DFT results

Compound & Space group & Case & Method & Remark & Result & experimental value \\
\hline
La$_2$CdCu & #38 & - & DFT-LDA & - & V/N 25.1 Å3/atom & - \\
ZrTiSe4 & C2/m & - & DFT-LDA & doubtful: it includes the strain energy of another functional's geometry & formation energy -1.27 eV/atom & - \\
Rb3K3TeS2Se3 & R3 & +1.5% uniaxial strain along [1-100] & GGA-PBEsol & - & V/N 35.8 Å3/atom & - \\
CdAsO$_2$Cl & #11 & at the lattice parameters of CdSbO$_2$Cl & GGA-PBEsol & without LO-TO splitting & ω$_{max}$(Γ) 614 cm-1 & - \\
LaRh3Ga2 & P6/mmm & - & HISS+SOC & - & calculated VBM–CBM gap 0.00 eV & - \\
Se & #12 & - & rVV10 & - & V/N 29.3 Å3/atom & Se (P21/c): volume = 29.81 Å³/atom (299 K, diffraction) \\
TiPtSi & #189 & - & PET-OMat-S (machine-learned potential) & - & V/N 15.0 Å3/atom & - \\
CuSiO$_3$ & #51 & - & r²SCAN & not the ground state & largest local magnetic moment (spin contribution) 0.695 μ_B & - \\
HfZrSn2O8 & Immm & - & GGA-PBEsol & - & formation energy -2.60 eV/atom & - \\
Al$_4$PAs$_2$Sb & #160 & at p = 1.5 GPa & HSE12s & - & calculated minimum vertical band gap 1.400 eV & - \\
RbNaAg$_4$Au$_2$S$_4$ & #12 & - & HSE12 & doubtful: the cell and its end members may not have kept one structure & alloy formation enthalpy from the C2/m parent compounds RbAg$_2$AuS$_2$ and NaAg$_2$AuS$_2$ 7.760 meV per atom & - \\
CrSn2 & I4/mmm & - & PBEsol+DMFT & - & max. long-lived d moment (PM state) 1.905 μ_B; maximum equal-time d-shell moment 2.752 μ_B; mass enhancement factor 3.462 & - \\
Mg$_2$TiO$_4$ & #12 & - & r2SCAN+D3(BJ) & - & lowest q = 0 optical phonon frequency ν$_{opt}$ (minus sign if imaginary) -165.8 cm-1; relative permittivity ε$_r$ (electronic contribution, averaged over directions) 3.849; directionally averaged long-wavelength refractive index 1.962 & Mg2TiO4 (cubic, Fd-3m): refractive index = 1.959 (at 589 nm) \\
Ti$_2$Ru & #63 & - & HSE & - & density of electronic states g(E) within roughly 0.2 eV on either side of the Fermi level 0.572 states/eV per atom & - \\
HfAuCuAl & #216 & - & MACE-MPA-0 (machine-learned potential) & - & formation energy -0.40 eV/atom & - \\
HgTl$_2$PbCl$_4$ & #12 & - & r²SCAN & - & mean distance between the thallium site and the 8 closest atoms 3.299 angstrom & - \\
Co$_6$ZnGaSi$_4$ & #191 & - & GGA-PBEsol & - & density ρ 6.612 g/cm^3; mean nearest-neighbour distance 2.325 angstrom; unit cell dimension a 4.900 angstrom; c 7.258 angstrom; mean distance between the silicon site and the 6 closest atoms 2.301 angstrom & - \\
In4Al2AsP5 & P3m1 & - & SCAN & - & directionally averaged hole effective mass (harmonic mean) 0.234 m₀ & - \\
TeO2 & C2 & at 4.5 GPa & GGA-PBEsol & - & calculated VBM–CBM gap 2.59 eV & TeO2 (amorphous) at ambient pressure: optical gap = 3.44 eV \\
LuTaS$_4$ & #15 & uniaxial strain ε = +0.5% along [001] & PET-MAD-S 1.6 (machine-learned potential) & - & strain energy E$_s$ 0.216 meV per atom; uniaxial stress σ (positive in tension) 0.646 GPa & - \\
HfSiC$_2$ & #26 & - & HSE & - & calculated minimum vertical band gap 1.152 eV & - \\
Sc$_3$TiIn$_4$ & #139 & at the lattice parameters of LuSc$_3$In$_4$ & HSE & - & lowest q = 0 optical phonon frequency ν$_{opt}$ (minus sign if imaginary) 31.55 cm-1 & - \\
CdGe$_3$I$_8$ & #166 & - & r2SCAN+rVV10 & doubtful & directionally averaged hole effective mass (harmonic mean) 1.078 m₀ & - \\
ZnSnSeO$_6$ & #149 & - & GGA-PBEsol & doubtful & static dielectric constant κ 16.8 & - \\
Zr$_2$NbMoN$_4$ & #25 & - & GGA-PBEsol & - & elastic-constant Debye temperature T$_D$ 685.2 K & - \\
AlIn$_3$P$_2$AsSb & #1 & uniaxial strain ε = +1% along [010] & HSE & - & calculated VBM–CBM gap 1.16 eV & - \\
BaCuGa & P4/nmm & - & r²SCAN & doubtful: it relaxed to a cell whose proportions differ from the given one's by over 8% & (ρλ)_c 23.68 10⁻¹⁶ Ω m² & - \\
LaPtAl$_4$Ge$_2$ & #166 & - & r²SCAN & - & formation energy -0.77 eV/atom & - \\
HfS$_3$ & #11 & uniaxial strain ε = -3% along [010] & r2SCAN+D3(BJ) & - & V/N 19.9 Å3/atom & - \\
Mg$_2$SnGeO$_6$ & #12 & - & r²SCAN & - & mean distance between the tin site and the 6 closest atoms 2.060 angstrom & - \\
TaVO5 & P-1 & - & vdW-DF-C09 & - & V/N 10.9 Å3/atom & TaVO5 (Pnma): volume = 16.19 Å³/atom (diffraction) \\
Ti$_2$RuZn & #123 & under uniaxial strain of +2% in the [001] direction, other dimensions fixed & HSE & - & density of electronic states g(E) within roughly 0.2 eV on either side of the Fermi level 0.260 states/eV per atom; average Fermi velocity 3.361 10⁵ m/s; strain energy E$_s$ 3.842 meV per atom; uniaxial stress σ (positive in tension) 4.033 GPa & - \\